First-principles data

Crystal, experimental value, Method, Result
Th3P4-type La3Se4, formation enthalpy -1340 kJ/mol (298 K), r²SCAN0, energy of formation -2.44 eV/atom
orthorhombic CsPbBr3, Young's modulus 15.8 GPa, r²SCAN, isotropic shear modulus 7.04 GPa; isotropic Young's modulus 18.8 GPa; isotropic Poisson's ratio 0.335; elastic constant C11 29.2 GPa; elastic constant C12 12.0 GPa; elastic constant C13 17.8 GPa